Computed values

r²SCAN gives K8Cu3O8 [C2/m] a volume of 20.2 A^3/atom.

r²SCAN gives Ac₂Au₂ZnSn [Pmma, no. 51] a volume of 27.4 A^3/atom.

r²SCAN predicts that CrAs [F4̄3m, no. 216] has a volume of 22.4 A^3/atom. In experiments on CrAs (Pnma), the volume is 15.57 Å³/atom (diffraction).

r²SCAN predicts that Cs₂Pd₃F₁₂ [P4̄m2, no. 115] has a volume of 17.8 A^3/atom.